{"compound": "ScInY₂N₄", "space_group": "No. 12", "method": "PBEsol", "CBM effective mass [m₀]": 0.37}
{"compound": "SiC", "space_group": "P-6m2", "system": "+1% uniaxial strain along [11-20]", "method": "vdW-DF3-opt1", "strain energy [meV/atom]": 1.884, "axial stress under uniaxial loading (tensile positive) [GPa]": 4.544}
{"compound": "AlB2-type ScB₂", "system": "biaxially strained by -1.6% in the (0001) plane", "method": "LDA", "DOS within ~0.2 eV of EF [states/eV per atom]": 0.310, "⟨vF⟩ [10⁵ m/s]": 6.103, "strain energy [meV/atom]": 8.803, "mean biaxial stress (tension positive) [GPa]": -9.448}
{"compound": "Sn₃Si₂", "space_group": "No. 160", "method": "optB88-vdW", "ΔHf [eV/atom]": 0.15}
{"compound": "Al2AsSb", "space_group": "Pmm2", "method": "TASK", "CBM effective mass [m₀]": 0.30}
{"compound": "Cd₃Zn₂S₄Se", "space_group": "No. 160", "method": "AM05", "mean atomic volume [Å³ per atom]": 23.3}
{"compound": "Mg₂Pb₄S₅Se", "space_group": "No. 25", "method": "r2SCAN", "harmonic mean of the directional hole effective masses [m₀]": 0.370}
{"compound": "Hf₂RuCu", "space_group": "No. 225", "system": "uniaxially strained by +0.8% along [110]", "method": "r²SCAN+SOC", "mean atomic volume [Å³ per atom]": 16.9}
{"compound": "CaAsO₂Cl", "space_group": "No. 11", "method": "HSE06+BSE", "Eb^exc of the direct-exciton ground state [eV]": 1.052, "lowest optically allowed excitonic transition energy [eV]": 4.511, "refractive index n at 589 nm with electron-hole interaction": 2.078}
{"compound": "Mg₂Ag₂PdSn", "space_group": "No. 8", "method": "BEEF-vdW", "remark": "doubtful: it includes the strain energy of another functional's geometry", "energy relative to the composition-weighted average of Mg₂Pd₃Sn and Mg₂Ag₃Sn in their P-3m1 forms [meV/atom]": -8.205}
{"compound": "Zr3S3SeTe2", "space_group": "Cm", "system": "+1.5% biaxial strain in the (001) plane", "method": "rVV10", "strain energy [meV/atom]": 4.799, "mean biaxial stress (tension positive) [GPa]": 1.830}
{"compound": "BaIr₂Cu", "space_group": "No. 160", "system": "biaxially strained by -3.6% in the (0001) plane", "method": "PET-OMat-S (machine-learned potential)", "strain energy [meV/atom]": 63.96, "mean biaxial stress (tension positive) [GPa]": -12.65}
{"compound": "BSi₂As", "space_group": "No. 122", "system": "biaxially strained by +1.5% in the (001) plane", "method": "HSE06", "lowest zone-center optical phonon frequency (negative if imaginary) [cm-1]": 158.0}
{"compound": "AuZn₂", "space_group": "No. 12", "method": "HSE06", "DOS within ~0.4 eV of EF [states/eV per atom]": 0.214}
{"compound": "CsCaLaCl₆", "space_group": "No. 149", "method": "PBEsol", "static dielectric constant κ": 6.3}
{"compound": "YHf2N3", "space_group": "P-3m1", "system": "+2% uniaxial strain along [0001]", "method": "HSE06", "DOS within ~0.2 eV of EF [states/eV per atom]": 0.215, "strain energy [meV/atom]": 6.226, "axial stress under uniaxial loading (tensile positive) [GPa]": 8.084}
{"compound": "Cs₄CuAu₂Ag", "space_group": "No. 25", "method": "HISS", "mean atomic volume [Å³ per atom]": 43.3}
{"compound": "PbCd₅S₆", "space_group": "No. 146", "method": "r2SCAN", "harmonic mean of the directional hole effective masses [m₀]": 1.423}
{"compound": "CaF2-type PtAl₂", "system": "uniaxially strained by -2.4% along [111]", "method": "MEAM (force field)", "mean atomic volume [Å³ per atom]": 17.4, "experiment": "unstrained PtAl2 (Fm-3m): volume 17.20 Å³/atom (diffraction)"}
{"compound": "HfZrCo2As2", "space_group": "P-4m2", "system": "on the lattice of HfZrIr2As2", "method": "HSE06", "nearest-neighbor distance averaged over all atoms [angstrom]": 2.636, "⟨dNN⟩ (Co site, 8-fold coordination) [angstrom]": 2.637}
{"compound": "ScTi₂B₆", "space_group": "No. 191", "method": "PET-OMat-S (machine-learned potential)", "C44 [GPa]": 234.9, "VRH Poisson's ratio": 0.108, "vL (polycrystal) [km s⁻¹]": 11.20, "vt (polycrystal) [km s⁻¹]": 7.425, "Debye temperature ΘD from the average sound velocity [K]": 1162}
{"compound": "Fe₃Ga", "space_group": "No. 71", "method": "PBEsol", "theoretical Eg [eV]": 0.00}
{"compound": "MgB2GeN4", "space_group": "I-42m", "system": "-2.4% uniaxial strain along [100]", "method": "r2SCAN", "remark": "without LO-TO splitting", "highest phonon wavenumber at q = 0 (without LO–TO splitting) [cm-1]": 945}
{"compound": "Zn₃GaAlS₆", "space_group": "No. 160", "method": "r²SCAN+D3(BJ)", "mean atomic volume [Å³ per atom]": 19.1}